DFT results

Mo2Se3Te, sheet | PBEsol | computed widest gap near the Fermi level 1.401 eV | computed gap between filled and empty levels 1.401 eV
LiH2SeI (space group No. 51), point defect As_Se, substituted fraction x = 1/8 | HSE06 (remark: doubtful) | computed widest gap near the Fermi level 2.112 eV
CaMgF4 (space group No. 15), neutral point defect V_Mg, 24-atom host supercell | HSE12s | computed widest gap near the Fermi level 7.148 eV | computed gap between filled and empty levels 1.335 eV | net spin moment of the cell 2 μB | largest spin moment on one atom 0.912 μB
wurtzite-stannite MgCu2SiSe4 | HSE06 | computed widest gap near the Fermi level 2.112 eV | computed gap between filled and empty levels 2.112 eV
chalcopyrite MgSiP2, point defect Re_Mg, doped with 10% rhenium | r²SCANh | computed widest gap near the Fermi level 0.631 eV | computed gap between filled and empty levels 0.000 eV | net spin moment of the cell 1 μB | largest spin moment on one atom 0.401 μB; vs lab value: undoped MgSiP2 (chalcopyrite, I-42d): band gap = 2.03 eV
MgPb3Sn2Se6 (space group No. 156) | BEEF-vdW | computed widest gap near the Fermi level 0.257 eV | computed gap between filled and empty levels 0.257 eV
cinnabar-type HgSe (space group P3221) | vdW-DF-cx | computed widest gap near the Fermi level 0.754 eV | computed gap between filled and empty levels 0.754 eV; vs lab value: HgSe (F-43m): band gap = 0.0 eV (zero-gap material)
KScS2 (space group No. 166), point defect N_S, doped with 5.56% nitrogen | PBEsol | computed widest gap near the Fermi level 1.728 eV | computed gap between filled and empty levels 0.000 eV
Al8PAs5Sb2 (space group No. 8), neutral point defect As_Al (site 8 of 8), 48-atom host supercell | PBEsol | computed widest gap near the Fermi level 0.243 eV | computed gap between filled and empty levels 0.243 eV
KNaCu2Te2 (space group P-3m1) | PBEsol | computed widest gap near the Fermi level 0.645 eV | computed gap between filled and empty levels 0.645 eV
Ag3CuF8 (space group No. 166), neutral point defect Cu_Ag, 24-atom host supercell | HSE06 (remark: doubtful: the result may have an error that comes from the set-up or the analysis) | computed widest gap near the Fermi level 2.286 eV
YSc2InN4 (space group No. 65), point defect Ge_In, substituted fraction x = 1/6 | HSE06 | computed widest gap near the Fermi level 1.750 eV | computed gap between filled and empty levels 0.000 eV
Ga4AlAs2Sb3 (space group No. 8), neutral point defect V_Ga (next to 2 As and 2 Sb), 30-atom host supercell | HSE06 | computed widest gap near the Fermi level 0.670 eV | computed gap between filled and empty levels 0.000 eV
CsScCdCl6 (space group P312), neutral Cd interstitial, 27-atom cell | HISS | computed widest gap near the Fermi level 3.018 eV | computed gap between filled and empty levels 2.770 eV
MgCd2Zn5O8 (space group No. 6), neutral point defect V_Cd (site 1 of 2), 32-atom host supercell | optPBE-vdW (remark: doubtful: the moment doesn't fit the electron count, so bands are partly filled on this k-mesh) | computed widest gap near the Fermi level 0.691 eV | computed gap between filled and empty levels 0.000 eV
YSc4Al2N7 (space group C2/m) | r2SCAN | computed widest gap near the Fermi level 0.794 eV | computed gap between filled and empty levels 0.794 eV
NaFeO2 (space group Pc), Co substituting for Fe, 1 in 8 | HSE06 | computed widest gap near the Fermi level 3.106 eV | computed gap between filled and empty levels 3.106 eV | net spin moment of the cell 1 μB | largest spin moment on one atom 3.886 μB
AgSnAsTe3 (space group No. 11), point defect Si_As, doped with 12.5% silicon | HSE06 | computed widest gap near the Fermi level 0.367 eV | computed gap between filled and empty levels 0.000 eV
Ca3NbN3 (space group No. 63), point defect C_N (6-fold site), substituted fraction x = 1/12 | GAM (remark: doubtful) | computed widest gap near the Fermi level 0.328 eV
Sn2Si5 (space group No. 12), point defect B_Si (site 2 of 5), substituted fraction x = 1/30 | HSE06 | computed widest gap near the Fermi level 0.441 eV | computed gap between filled and empty levels 0.000 eV
In3GaSe3S, point defect Sn_Ga in a sheet, substituted fraction x = 1/4 | WC | computed widest gap near the Fermi level 1.075 eV | computed gap between filled and empty levels 0.000 eV
In3GaP4 (space group No. 24), neutral point defect V_In (site 2 of 3), 32-atom host supercell | HSE06 | computed widest gap near the Fermi level 1.280 eV | computed gap between filled and empty levels 0.000 eV; vs lab value: In0.75Ga0.25P (P63mc): band gap = 1.6 eV (nanostructure, 10 K, photoluminescence assigned to band-to-band emission)
MgGeO3 ilmenite | optB88-vdW | computed widest gap near the Fermi level 4.142 eV | computed gap between filled and empty levels 4.142 eV; vs lab value: MgGeO3 (Pbca): optical gap = 5.68 eV (polycrystal, 295 K, diffuse reflectance)
Ba2HoNbO6 (space group Fm-3m) | HSE06 | computed widest gap near the Fermi level 4.529 eV | computed gap between filled and empty levels 4.529 eV | largest spin moment on one atom 3.935 μB
MgSn2ZnO4 (space group No. 6) | DD-r²SCANH | computed widest gap near the Fermi level 2.722 eV | computed gap between filled and empty levels 2.722 eV
Zn5S2Se3 (space group Cm), Fe substituting for Zn (site 3 of 3), 1 in 15 | HSE06 (remark: doubtful: the cell isn't fully relaxed) | computed widest gap near the Fermi level 2.468 eV | computed gap between filled and empty levels 2.468 eV | net spin moment of the cell 4 μB | largest spin moment on one atom 3.552 μB; vs lab value: ZnS0.4Se0.6 (alloy, F-43m): band gap = 2.83 eV (film, optical transmittance)
AgCuAl2S4 (space group I-42m), In substituting for Al, 1 in 8 | B3PW91 | computed widest gap near the Fermi level 2.625 eV | computed gap between filled and empty levels 2.625 eV
Hg2Zn2OF6 (space group No. 227), neutral point defect Ar_i, 44-atom host supercell | PBEsol | computed widest gap near the Fermi level 0.771 eV | computed gap between filled and empty levels 0.771 eV
Ag2PbBr4 (space group No. 12), point defect Cl_Br (2-fold site), substituted fraction x = 1/16 | GFN1-xTB (tight binding) | computed widest gap near the Fermi level 2.499 eV | computed gap between filled and empty levels 2.499 eV
Cd2Hg3ZnSe6 (space group No. 156), neutral point defect Li_i, 36-atom host supercell | HSE06 | computed widest gap near the Fermi level 0.518 eV | computed gap between filled and empty levels 0.000 eV
KRhTe2 (space group No. 164), point defect Ru_Rh, substituted fraction x = 1/9 | HSE06 (remark: doubtful: the moment doesn't fit the electron count, so bands are partly filled on this k-mesh) | computed widest gap near the Fermi level 0.940 eV | computed gap between filled and empty levels 0.000 eV | net spin moment of the cell 0.500 μB | largest spin moment on one atom 0.155 μB
Mn2VPO7 (space group Cm), neutral V interstitial, 33-atom cell | RS-DDH (remark: doubtful: the run may have ended in a false, metastable or unconverged electronic or spin state) | computed widest gap near the Fermi level 2.622 eV | computed gap between filled and empty levels 2.622 eV | net spin moment of the cell 33 μB